Within PBEsol+D3(BJ), rutile GeO₂ (#136) is found to have a calculated smallest direct gap of 1.080 eV. Experimentally, it has a band gap of 4.6 eV (rutile). TiSrO₃ (#194) was studied in B3LYP, where its calculated smallest direct gap equals 3.540 eV. As measured, TiSrO3 (cubic perovskite, Pm-3m) has a smallest direct gap of 3.75 eV (Γ-Γ). Ta₂Li₁₆N₈O (#148) was studied in HSE06@PBE, where its calculated smallest direct gap equals 4.589 eV. rock-salt YN was studied in vdW-DF2, where its calculated smallest direct gap equals 0.831 eV. Experimentally, it has a smallest direct gap of 1.45 eV (powder, optical absorption edge). An atomically thin sheet of As₂Te₃ (uniaxially strained by +1.5% along a shortest lattice vector) was studied in PBEsol+D3(BJ), where its calculated smallest direct gap equals 0.816 eV. Y₂GeSiO₇ (#6) was studied in HSE06@PBE, where its calculated smallest direct gap equals 5.998 eV. Within PBE0@PBE, GeSiO₄ (#65) ((001)-plane biaxial strain: +3%, cell clamped out of plane) is found to have a calculated smallest direct gap of 5.129 eV. Within HSE06@PBE, ZrHfO₄ (#14) is found to have a calculated smallest direct gap of 5.589 eV. Zn₃SSeTe (#156) ((0001)-plane biaxial strain: -1.5%, cell clamped out of plane) was studied in PBEsol+D3, where its calculated smallest direct gap equals 0.272 eV. Within HSE06 hybrid DFT, GeSi₃O₈ (#71) (uniaxial strain ε = -4.5% along [010]) is found to have a calculated smallest direct gap of 6.078 eV. TaGaO₄ (#36) ((010)-plane biaxial strain: +2%, cell clamped out of plane) was studied in DFT (PBE), where its calculated smallest direct gap equals 2.359 eV. Within HSE06@PBE, Zn3S2Se (P3m1) (+3% biaxial strain in the (0001) plane) is found to have a calculated smallest direct gap of 2.419 eV. Within DFT (PBEsol), an atomically thin sheet of SnSSe is found to have a calculated smallest direct gap of 1.065 eV. Within r2SCAN+rVV10, Sn₂TiS₂Se₄ (#156) (remark: doubtful: the gap is so narrow that the bands may be crossed or inverted) is found to have a calculated smallest direct gap of 0.427 eV. Within HSE06 hybrid DFT, Ca2SnGeF8 (P4mm) (at 4 GPa) is found to have a calculated smallest direct gap of 4.576 eV. Within DFT (PBE), Zn₄Hg₄S₇Se (#156) (uniaxial strain ε = -4.5% along [0001]) is found to have a calculated smallest direct gap of 0.293 eV. SnHfO₄ (#166) was studied in HSE06@PBE, where its calculated smallest direct gap equals 4.518 eV. InAlGaScO₆ (#146) (uniaxial strain ε = +1.5% along [0001]) was studied in HSE06 hybrid DFT, where its calculated smallest direct gap equals 5.026 eV. rutile SnO₂ (#136) ((001) plane strained biaxially by +1.6%) was studied in GW (G0W0@LDA), where its calculated smallest direct gap equals 2.508 eV. Measurements on unstrained SnO2 (P42/mnm) find a band gap of 3.5 eV (approximate). Zr₂SrBaO₆ (#123) ((001) plane strained biaxially by -0.75%) was studied in PBE0@PBE, where its calculated smallest direct gap equals 6.094 eV. InBN₂ (#160) was studied in PW91, where its calculated smallest direct gap equals 0.910 eV. α-LiGaO2 (R-3m) (-1.5% uniaxial strain along [0001], other dimensions held) was studied in DFT (PBEsol), where its calculated smallest direct gap equals 4.197 eV. In the lab, unstrained LiGaO2 (orthorhombic, Pna21) shows a band gap of 5.6 eV. YAgSTe (Pmm2) (+2% biaxial strain in the (001) plane) was studied in PBE0@PBE, where its calculated smallest direct gap equals 2.090 eV. Within GW (G0W0@PBE), Al₂InAs₃ (#119) is found to have a calculated smallest direct gap of 2.028 eV.